Calculated properties

CaY₂Se₄ (110) (Imma, #74) (film thickness 8.7 Å) was studied in DFT-HSE06, where its calculated band gap equals 2.53 eV. LiO (112̄0) (P6̄m2, #187) (film thickness 4.7 Å) was studied in DFT-r2SCAN, where its calculated band gap equals 1.64 eV. Measurements on bulk LiO (P63/mmc) find an optical gap of 3.0 eV (powder, 295 K, UV/Vis diffuse reflectance). Zr₂IrPtSi₂ (100) (Pmn2₁, #31) (film thickness 3.9 Å) was studied in DFT-PBEsol, where its calculated band gap equals 0.00 eV. Hf₄O (110) (Fdd2, #43) (film thickness 14.9 Å) was studied in HISS, where its calculated band gap equals 0.00 eV. Within SCAN+rVV10, a sheet of Hf4S5SeTe2 (Pm) (1 layer) is found to have a calculated band gap of 0.22 eV. The (101) surface of CoNi4Si10 (I4/m) (9.1 Å film) was studied in DFT-HSE06, where its calculated band gap equals 0.00 eV. Within DFT-HSE06, Sc₆C₂Bi₃ (101) (I4/mmm, #139) (film thickness 8.7 Å) is found to have a calculated band gap of 0.00 eV. Within DFT (LDA), the (11-20) surface of LiAgC2 (P-6m2) (7.5 Å film) is found to have a calculated band gap of 1.04 eV. Within PBEsol+SOC, a (010) film of CaPtGa2 (about 10 Å thick) is found to have a calculated band gap of 0.00 eV. Within HSE03, PtGeTe (010) (Pca2₁, #29) (film thickness 12.6 Å) (remark: doubtful: the gap is so narrow that the bands may be crossed or inverted) is found to have a calculated band gap of 0.14 eV. YAlN₂ (010) (Pna2₁, #33) (film thickness 10.5 Å) was studied in HISS+SOC, where its calculated band gap equals 3.49 eV. Mg₄IrCu₂ (R3̄m, #166) was studied in DFT-HSE06, where its calculated band gap equals 0.00 eV.